DFT results

crystal  space group  expt.  theory  volume per atom [Å3/atom]
epsilon-NiIn  -  -  r2SCAN  17.0
scandium aluminum oxide (ScAlO₃)  R3m, #160  ScAlO3 (Pnma): volume 9.30 Å³/atom (293 K, diffraction)  r2SCAN  10.4
strontium hafnium tantalum sulfide (SrHf₂TaS₆)  C2/m, #12  -  r2SCAN  23.6
ordered Ba₀.₅Sr₀.₅Cu  P6̄m2, #187  -  r²SCAN+rVV10  32.6
TlScS2  R-3m  -  r2SCAN  23.3
LiBa₂(BO₃)F₂  P4̄2₁m, #113  -  r2SCAN  14.0
BaSeCl₆  R3̄m, #166  -  r²SCAN+rVV10  26.2
sodium palladium sulfide (Na₂PdS₂)  C2/m, #12  -  r²SCAN+rVV10  20.1
lithium ruthenium hydride (Li₄RuH₅)  I4/m, #87  -  r2SCAN  7.9
Ag₂AsOF₅  Imm2, #44  -  r²SCAN+rVV10  16.6
beta-Mg₂P₂O₇  -  volume 10.69 Å³/atom (diffraction)  r2SCAN  10.7
SbF₅  I4/m, #87  -  r2SCAN  14.2
Ba4Ir4B3  Cm  -  r2SCAN  21.7
LaRhSe  F-43m  -  r²SCAN+rVV10  22.8
LiAsF₆  R3̄, #148  -  r²SCAN+rVV10  11.0
Rb₄Sb₂O₅  C2/m, #12  -  r2SCAN  23.9